{"formula": "BaTiO3 (barium titanate)", "sg": "No. 221", "case": "at the lattice parameters of PbTiO3", "xc": "DFT-PBEsol", "mean electron effective mass [electron masses]": 0.54, "experiment": "unstrained BaTiO3 (phase not stated): electron mass 10 m_e (smallest effective mass, slightly oxygen-deficient)"}
{"formula": "rock-salt InAs", "sg": "Fm-3m", "xc": "DFT-PBE", "density of states within about 0.2 eV of the Fermi level [states/eV per atom]": 0.612, "mean Fermi velocity [10⁵ m/s]": 8.016, "shear modulus (Hill average) [GPa]": 25.66, "Young's modulus (Hill average) [GPa]": 67.53, "energy relative to the wurtzite structure [meV/atom]": 186.8, "experiment": "InAs (F-43m): shear modulus 29.5 GPa (isotropic average of measured elastic constants), Young's modulus 74 GPa"}
{"formula": "rutile tungsten dioxide", "sg": "No. 136", "xc": "DFT-PBE", "density of states at the Fermi level [states/eV per atom]": 0.241}
{"formula": "cubic cadmium sulfide", "sg": "No. 216", "xc": "DFT-PBE", "remark": "without LO-TO splitting", "highest zone-center phonon frequency [cm⁻¹]": 218, "experiment": "CdS (F-43m): highest zone-centre phonon 246 cm⁻¹ (film, 4.1 nm, 100 K, in situ resonant Raman)"}
{"formula": "CuSbC2O6", "sg": "No. 148", "xc": "DFT-PBEsol", "formation energy [eV per atom]": -1.14}
{"formula": "Ti2SSe2Te", "sg": "No. 156", "xc": "rVV10", "formation energy [eV per atom]": -0.95}
{"formula": "BiOF (bismuth oxyfluoride)", "sg": "No. 70", "xc": "DFT-r2SCAN", "density [g/cm³]": 8.653, "mean distance to the nearest neighbour [Å]": 2.302, "lattice constant a [Å]": 7.993, "lattice constant b [Å]": 8.210, "lattice constant c [Å]": 11.41, "shortest distance from Bi to another atom [Å]": 2.243, "experiment": "BiOF (zavaritskite, P4/nmm): density 9 g/cm³ (synthetic)"}
{"formula": "Ge (germanium)", "xc": "DFT-r2SCAN", "volume [Å³ per atom]": 22.9, "experiment": "volume 22.64 Å³/atom (298 K, diffraction)"}
{"formula": "WVO5", "sg": "No. 107", "case": "under an applied pressure of 3 GPa", "xc": "DFT-PBEsol", "volume [Å³ per atom]": 16.1}
{"formula": "Ce2Pt2CdPb", "sg": "Cm", "case": "+4.5% biaxial strain in the (001) plane", "xc": "DFT-PBE", "remark": "doubtful: the average over energy may be far from the value at the Fermi level itself, and can even change the other way", "density of states within about 0.2 eV of the Fermi level [states/eV per atom]": 2.302, "spin polarisation near the Fermi level [%]": 69.42}
{"formula": "ZnTe (zinc telluride)", "case": "biaxial ε∥ = +1%, (001) plane", "xc": "DFT-PBE", "density [g/cm³]": 5.381, "mean distance to the nearest neighbour [Å]": 2.685, "shortest distance from Zn to its first shell of neighbours [Å]": 2.685, "longest distance from Zn to its first shell of neighbours [Å]": 2.685, "strain normal to the (001) plane [%]": -1.068, "experiment": "unstrained ZnTe (zincblende, F-43m): density 5.639 g/cm³"}
{"formula": "wurtzite InSb", "sg": "P63mc", "case": "-0.8% biaxial strain in the (0001) plane", "xc": "PBEsol0", "calculated smallest direct gap [eV]": 0.623, "experiment": "unstrained InSb (sphalerite, F-43m): band gap 0.17 eV (300 K, direct)"}
{"formula": "ordered PtSi0.25Ge0.75", "sg": "No. 6", "case": "biaxial ε∥ = +0.5%, (010) plane", "xc": "DFT-PBEsol", "lattice constant a [Å]": 5.737, "lattice constant b [Å]": 3.647, "lattice constant c [Å]": 6.087, "density [g/cm³]": 13.38, "mean distance to the nearest neighbour [Å]": 2.468, "shortest distance from Si to its first shell of neighbours [Å]": 2.403}
{"formula": "TiTe2", "case": "sheet", "xc": "DFT-PBE", "density of states within about 0.4 eV of the Fermi level [states/eV per atom]": 0.465}
{"formula": "Fe17Sc2C3", "sg": "No. 166", "xc": "PET-OMat-S (machine-learned potential)", "formation energy [eV per atom]": -0.09}
{"formula": "MnCuAs", "sg": "No. 25", "xc": "DFT-r2SCAN", "density of states within about 0.2 eV of the Fermi level [states/eV per atom]": 0.413, "spin polarisation near the Fermi level [%]": -6.85, "largest spin moment on one atom [μB]": 3.646, "experiment": "MnCuAs (Pnma): ordered moment 4.3 μB (for Mn, give or take 0.2, at 6 K, by neutron diffraction, on a single crystal of Cu₀.₉₈Mn₀.₉₆As)"}
{"formula": "ordered Hf0.75Ti0.25O2", "sg": "No. 25", "xc": "SCAN", "remark": "doubtful", "mean electron effective mass [electron masses]": 3.49}
{"formula": "O3-sodium cobalt oxide", "sg": "No. 166", "case": "under an applied pressure of 5 GPa", "xc": "SCAN", "calculated band gap [eV]": 2.32}
{"formula": "SiGe", "sg": "I-4m2", "case": "-2.4% biaxial strain in the (001) plane, other dimensions held", "xc": "GLLB-SC", "hole mass (harmonic mean over directions) [m_e]": 0.171}
{"formula": "Na2Tl2PBr", "sg": "No. 99", "xc": "HSE06@PBE", "calculated band gap [eV]": 0.77}
{"formula": "Ruddlesden–Popper Nb2SrLi2O7", "sg": "No. 139", "case": "biaxial ε∥ = +2%, (001) plane", "xc": "DFT-PBE", "hole mass (harmonic mean over directions) [m_e]": 1.798, "energy relative to the unstrained cell [meV/atom]": 9.034, "mean in-plane stress, positive in tension [GPa]": 5.863}
{"formula": "SnWS4", "sg": "P2/m", "case": "at 1 GPa", "xc": "rev-vdW-DF2", "lattice constant a [Å]": 5.456, "lattice constant b [Å]": 3.439, "lattice constant c [Å]": 6.559, "density [g/cm³]": 5.819, "mean distance to the nearest neighbour [Å]": 2.442, "shortest distance from S to its first shell of neighbours [Å]": 2.375}
{"formula": "TiN (titanium nitride)", "case": "biaxial ε∥ = +1%, (001) plane", "xc": "DFT-PBE", "density of states within about 0.2 eV of the Fermi level [states/eV per atom]": 0.436, "mean Fermi velocity [10⁵ m/s]": 6.875, "energy relative to the unstrained cell [meV/atom]": 3.332, "mean in-plane stress, positive in tension [GPa]": 6.273}
{"formula": "Sn2SeTe", "sg": "R-3m", "case": "+4.5% uniaxial strain along [1-100]", "xc": "DFT-PBE", "energy relative to the unstrained cell [meV/atom]": 9.593, "uniaxial stress, positive in tension [GPa]": 2.281}